DFT results

HISS predicts that tetragonal SrAg2Zn2 (P4/nmm) has a density of states N(E) averaged over approximately EF ± 0.2 eV of 0.407 states/eV per atom. PET-OMAD-S (machine-learned potential) predicts that tetragonal SnGe4C (I-4m2) (remark: doubtful: the cell is unstable against strain in DFT) has a shear modulus (VRH average) of 31.30 GPa, an E_VRH of 82.90 GPa, an elastic stiffness coefficient c11 of 117.6 GPa, an elastic stiffness coefficient c12 of 55.62 GPa, an elastic stiffness coefficient c13 of 60.63 GPa and an elastic stiffness coefficient c33 of 118.5 GPa. GAM gives 2H-WSe2 (P6_3/mmc) a theoretical largest energy gap near the Fermi level of 1.057 eV and a theoretical electronic gap between occupied and empty levels of 1.057 eV. Experiment gives it a band gap of 1.2 eV (2H, bulk, indirect). rev-vdW-DF2 gives orthorhombic WO2 (Fddd) a density of states N(E) averaged over approximately EF ± 0.4 eV of 0.294 states/eV per atom. vdW-DF3-opt1 predicts that the neutral Si vacancy (11-fold site) in rhombohedral Ta2Ru3Si2 (R3m) (28 atoms per supercell, pure elements as reference) has an E_form of 4.86 eV. r2SCAN predicts that rhombohedral Rb2KAg3Sb2 (R-3m) has an a of 6.360 Å and a unit cell dimension c of 22.95 Å. PBEsol predicts that a Gd substitutional on Ta (site 1 of 2) in triclinic BiTaO4 (P-1) (1 out of 4) has a theoretical largest energy gap near the Fermi level of 2.204 eV and a theoretical electronic gap between occupied and empty levels of 0.613 eV. Experiment gives undoped BiTaO4 (P-1) a band gap of 2.77 eV (powder, UV-visible diffuse reflectance). PBEsol gives cubic Mn13Si3 (Pm-3m) a density of states N(E) averaged over approximately EF ± 0.4 eV of 1.112 states/eV per atom, a spin polarization near the Fermi level of 33.72 % and a largest local spin magnetic moment μ_spin of 2.082 μ_B. r2SCAN gives a Ga substitutional on Si in cubic LaRhSi (P2_13) (1 out of 8) an a of 6.411 Å, a mean distance between the dopant and its 3 nearest neighbours of 2.432 Å and a relative change in volume per atom of 0.885 %. HSEsol+SOC gives a (010)-oriented orthorhombic AgSbS2 surface (Pnma) (slab thickness = 9.6 Å) an ionization potential (IP) of 6.09 eV. PBEsol gives Zr3NiIrPdAl3 (P-6) a V/N of 16.7 A^3/atom. PBEsol predicts that LiCuHPS4 (P1) has an average nearest-neighbor distance around Li (CN = 4) of 2.405 Å. PBEsol gives a Pb substitutional on Al (site 4 of 4) in tetragonal Ta2NbAl9 (I4/mmm) (1 out of 36) a density of states N(E) averaged over approximately EF ± 0.4 eV of 0.195 states/eV per atom. SevenNet-0 (machine-learned potential) predicts that tetragonal LiMgBN2 (I-4m2) has a ΔHf of -0.99 eV per atom. MACE-MPA-0 (machine-learned potential) gives Ni5Ga4Al (P4/mmm) (remark: without LO-TO splitting) a top zone-centre optical mode of 310 cm^-1. AM05 predicts that LiNbO3-type ZnSnO3 has a theoretical largest energy gap near the Fermi level of 1.372 eV and a theoretical electronic gap between occupied and empty levels of 1.372 eV. In the lab, it shows a band gap of 3.4 eV.